Simulation summary

In the lab, unstrained Mg3Sb2 (hexagonal, P-3m1) shows a band gap of 0.82 eV. When α-magnesium antimonide (in the unit cell of Mg₃Bi₂) is calculated with LAK, the calculated energy gap is 0.4 eV.

We ran PBE on HfTi₂C₃ (space group C2/m, #12) (uniaxially strained by +2% along [100], zero transverse strain) and found that its mean distance to the closest neighbouring atom is 2.200 Å, its min. Ti–1NN distance is 2.157 Å and its distance from titanium to the furthest atom in its first coordination sphere is 2.252 Å.

Experiment gives YNbO4 (C2/c) a band gap of 4.4 eV (transmittance). When yttrium niobate (space group P4̄m2, #115) is calculated with HSE06@PBE, the calculated energy gap is 3.8 eV.

We ran rev-vdW-DF2 on α-tin monosulfide (space group Pnma, #62) (-1.5% (100) biaxial strain) and found that its distance from tin to the furthest atom in its first coordination sphere is 2.690 Å and its ε⊥ (normal to the (100) plane) is 0.854 %.

We ran r²SCAN on a 2D sheet of ordered W₀.₅Mo₀.₅O₃ (-2% equibiaxial in-plane strain) and found that its direction-averaged hole mass mh (harmonic mean) is 1.141 m₀ and its average in-plane stress (tensile positive) is -5.015 N/m.

We ran PET-OMat-S+D3(BJ) (machine-learned potential) on ordered Cd₀.₅Mg₀.₅BrI (space group Pmm2, #25) and found that its cell volume per atom is 36 Å³ per atom.

We ran revPBE on Ba₂MnHgS₄ (space group P4/mmm, #123) (applied [100]–[001] shear of +3%) and found that its mean density of states in a window of roughly ±0.2 eV centred on EF is 0.229 states/eV per atom, its spin polarization near EF is -71.77 % and its maximum local spin moment is 3.905 Bohr magnetons.

We ran LDA on ordered Si₀.₅Ge₀.₅ (space group R3̄m, #166) and found that its cell volume per atom is 21 Å³ per atom.

When CdZn₂OTe₂ (space group Cm, #8) is calculated with MACE-MPA-0 (machine-learned potential) (remark: without LO-TO splitting), the highest-frequency Γ mode without LO–TO splitting is 438 1/cm.

When CaGa2 (space group P63/mmc) (at 1 GPa) is calculated with r²SCAN, the cell volume per atom is 21 Å³ per atom.

We ran PBE on ordered Hf₀.₂Ti₀.₈N (space group R3̄m, #166) (+2% (0001) biaxial strain) and found that its mean density of states in a window of roughly ±0.2 eV centred on EF is 0.411 states/eV per atom.

When Na2MoO4 (space group Fd-3m) (+1% uniaxial strain along [001]) is calculated with r²SCAN (remark: doubtful: two programs disagree under PBEsol), the direction-averaged hole mass mh (harmonic mean) is 8.995 m₀.

As measured, ZnGeN2 (Pna21) has a highest zone-centre phonon of 785.9 cm⁻¹ (single crystal, polarized micro-Raman). When zinc germanium nitride (space group R3m, #160) is calculated with optB88-vdW (remark: without LO-TO splitting), the highest-frequency Γ mode without LO–TO splitting is 719 1/cm.

We ran optB88-vdW on CoNiAl2 (space group P21) (at 3 GPa) and found that its calculated energy gap is 0.0 eV.

Experiment gives BiSBr (Pnma) a volume of 26.00 Å³/atom (diffraction). When demicheleite-(Br) (bismuth sulfobromide) (space group Pnma, #62) is calculated with PET-OMAD-S+D3(BJ) (machine-learned potential), the cell volume per atom is 25 Å³ per atom.

Experimentally, HgS (F-43m) has a volume of 25.05 Å³/atom (diffraction). When mercury sulfide (space group P6₃mc, #186) is calculated with PBE, the cell volume per atom is 27 Å³ per atom.